{"compound": "TlLa15In15RhO48", "space_group": "P1", "method": "HSE06", "volume [Å³ per atom]": 13.8}
{"compound": "Lu5Si5O17", "space_group": "P1", "method": "r2SCAN", "volume [Å³ per atom]": 12.8}
{"compound": "Ac2MgSiO6", "space_group": "Fm-3m", "method": "r2SCAN", "volume [Å³ per atom]": 11.7}
{"compound": "GaZn16Cd15PTe31", "space_group": "Cm", "method": "HSEsol", "volume [Å³ per atom]": 30.4}
{"compound": "Be3NiCo2", "space_group": "P-3m1", "method": "r2SCAN", "volume [Å³ per atom]": 8.5}
{"compound": "WLi2O4", "space_group": "I-42d", "method": "r2SCAN", "volume [Å³ per atom]": 12.5, "experimental value": "WLi2O4 (C2/c): volume = 10.36 Å³/atom (diffraction)"}
{"compound": "La3ZnO6", "space_group": "Cmc21", "method": "r2SCAN", "volume [Å³ per atom]": 15.9}
{"compound": "Zn5InTe6", "space_group": "R3m", "method": "r2SCAN", "volume [Å³ per atom]": 29.1}
{"compound": "Cu3As", "space_group": "P63cm", "method": "r2SCAN", "volume [Å³ per atom]": 13.3, "experimental value": "Cu3As (P-3c1): volume = 13.48 Å³/atom (diffraction)"}
{"compound": "Zn7Cd5Se8S4", "space_group": "P1", "method": "r2SCAN", "volume [Å³ per atom]": 24.0}
{"compound": "WGaO4F", "space_group": "C2/c", "method": "r2SCAN", "volume [Å³ per atom]": 14.8}
{"compound": "PdRhCoFe2", "space_group": "I4mm", "method": "r2SCAN", "volume [Å³ per atom]": 13.0}
{"compound": "BiLiSe2", "space_group": "R-3m", "method": "r²SCAN+rVV10", "volume [Å³ per atom]": 23.9}
{"compound": "Th5La2LiCsSb8", "space_group": "P3m1", "method": "r²SCAN+rVV10", "volume [Å³ per atom]": 34.0}
{"compound": "ZrGaBa2O5F", "space_group": "P4mm", "method": "HSE06", "volume [Å³ per atom]": 13.9}
{"compound": "TiPtMg2Cs2Sb2O12", "space_group": "P2", "method": "r2SCAN", "volume [Å³ per atom]": 15.5}
{"compound": "Pt6Pd2Hf", "space_group": "P-31m", "method": "r2SCAN", "volume [Å³ per atom]": 15.6}
{"compound": "Sc8ThGe2S8", "space_group": "C2", "method": "r2SCAN", "volume [Å³ per atom]": 20.2}
{"compound": "Ir2Os", "space_group": "P4/mmm", "method": "r²SCAN+rVV10", "volume [Å³ per atom]": 14.0}
{"compound": "Al2CS", "space_group": "Pm", "method": "r2SCAN", "volume [Å³ per atom]": 15.2}
{"compound": "HfSc2N3", "space_group": "P4/nmm", "method": "LAK", "volume [Å³ per atom]": 11.7}
{"compound": "Re4V3Nb", "space_group": "I4/mmm", "method": "r2SCAN", "volume [Å³ per atom]": 14.4}
{"compound": "Zn3Ni", "space_group": "I4/mmm", "method": "r2SCAN", "volume [Å³ per atom]": 12.6}
{"compound": "Sc6K9Sb7Se24", "space_group": "C2/m", "method": "r²SCAN+rVV10", "volume [Å³ per atom]": 27.1}